First-principles data

compound & symmetry & system & theory & result & experiment \\
\hline
KLaTi$_{2}$O$_{6}$ & P4/mmm & +1.2% (001) biaxial strain & HSE06 hybrid DFT & computed smallest valence-to-conduction band gap at the same k-point 3.495 eV & - \\
CsCl-type LiPb & - & - & DFT (PBEsol) & cell volume per atom 21.5 A^3/atom & volume = 21.84 Å³/atom (diffraction) \\